When Sn2ZnZr in No. 123 is calculated with DFT-PBEsol, the K0 is 90 GPa.
We ran DFT-r2SCAN on Al4N3P in No. 215 and found that its enthalpy of formation is -1.14 eV/atom.
When GeO12Si2SnSr4 in No. 1 is calculated with HLE16, the electron band mass is 1.14 m0.
When Cd5HgS4Te2 in No. 1 is calculated with DFT-r2SCAN, the enthalpy of formation is -0.63 eV/atom.
When r-BN in R3m is calculated with HSE06+BSE, the EB of the lowest-lying direct exciton is 0.846 eV, the lowest dipole-allowed exciton energy is 5.184 eV and the refractive index at 589 nm including excitonic effects is 2.207. As measured, BN (cubic, F-43m) has a refractive index of 2.12. As measured, BN (hBN, P63/mmc) has an exciton binding energy of 149 meV, or 0.149 eV (single crystal, optical absorption and cathodoluminescence).
When Nb4Ti in No. 12 is calculated with DFT-r2SCAN, the unit-cell parameter a is 13.82 Å, the lattice constant b is 4.611 Å, the unit-cell edge length c is 2.829 Å, the calculated density is 7.821 g/cc, the average nearest-neighbor distance ⟨dNN⟩ is 2.809 Å and the conventional unit cell angle β is 98.86 deg.
When InGa3Al2P4As2 in Cm is calculated with vdW-DF3-opt1 (remark: doubtful: it includes the strain energy of another functional's geometry), the enthalpy of formation is -0.40 eV/atom.
When As2GaIn2P in No. 119 is calculated with PET-MAD-S 1.6 (machine-learned potential), the enthalpy of formation is -0.39 eV/atom.
When ClH2I3Lu2 in No. 156 is calculated with SCAN, the computed band gap is 3.47 eV.
We ran DFT-r2SCAN on Al4As3N in No. 38 (+0.5% biaxial strain in the (001) plane) and found that its cell volume per atom is 19.3 Å³ per atom.
We ran DFT-r2SCAN on As2Ga3InP2 in No. 160 (+2.25% shear strain between [0001] and [1-100]) and found that its ΔE vs. the undeformed cell is 1.434 meV per atom and its shear stress is 0.900 GPa.
When 2H-stannic sulfide (-0.8% biaxial strain in the (10-10) plane) is calculated with BEEF-vdW (remark: without LO-TO splitting), the highest phonon wavenumber at q = 0 (without LO–TO splitting) is 331 1/cm. Experiment gives unstrained SnS2 (P-3m1) a highest zone-centre phonon of 339 cm⁻¹ (single crystal, room-temperature far-infrared reflectivity).
We ran MS0 on Br6Cs2SrZn in No. 225 and found that its enthalpy of formation is -1.79 eV/atom.
We ran r2SCAN+rVV10 on C3NbTiW in No. 156 and found that its average DOS within approximately ±0.2 eV of the Fermi level is 0.357 states/eV per atom.
When Ag2Pt3Sr in No. 191 is calculated with SevenNet-0 (machine-learned potential), the elastic constant C44 is 33.19 GPa, the Poisson's ratio νH in the Hill approximation is 0.343, the polycrystalline longitudinal sound velocity is 3.884 km s⁻¹, the S-wave velocity of the polycrystalline material is 1.897 km s⁻¹ and the elastic Debye temperature θD is 234.5 K.
When CdHg3STe3 in No. 38 is calculated with HISS, the computed band gap is 0.49 eV.